Simulation summary

Q: What does r²SCAN give for La3YMg (space group C2/m)?
A: The average volume per atom is 34.5 Å³/atom.

Task: estimate the r²SCAN result for Ca7Pt4Sn13 (space group P4/m).
Answer: average volume per atom 25.4 Å³/atom

Task: estimate the r²SCAN result for Sr2CuReN4 (space group P21/m).
Answer: average volume per atom 15.3 Å³/atom

Task: estimate the r2SCAN+rVV10 result for LiCePo2 (space group R-3m).
Answer: average volume per atom 32.9 Å³/atom

Q: What does r²SCAN give for Rb2MgO2 (space group Ibam)?
A: The average volume per atom is 18.9 Å³/atom.

Q: What does r2SCAN+rVV10 give for Rb4Zr3Te16 (space group C2/c)?
A: The average volume per atom is 35.9 Å³/atom.
In experiments on Rb4Zr3Te16 (C2/c), the volume is 35.64 Å³/atom (293 K, diffraction).

Q: What does r2SCAN+rVV10 give for C17H18N2S2 (space group P-1)?
A: The average volume per atom is 9.8 Å³/atom.

Task: estimate the r²SCAN result for K3RuO4F (space group I4/mcm).
Answer: average volume per atom 17.4 Å³/atom

Q: What does r²SCAN give for Co2Zn (space group Cmcm)?
A: The average volume per atom is 11.7 Å³/atom.

Q: What does r2SCAN+rVV10 give for C8H3B2Br4MnO3 (space group P-1)?
A: The average volume per atom is 16.5 Å³/atom.
In experiments on it, the volume is 17.44 Å³/atom (173 K, diffraction).

Task: estimate the r²SCAN result for Ru2Ir (space group C2/m).
Answer: average volume per atom 13.7 Å³/atom

Task: estimate the r²SCAN result for Ca2LaAg6 (space group P6/mmm).
Answer: average volume per atom 23.9 Å³/atom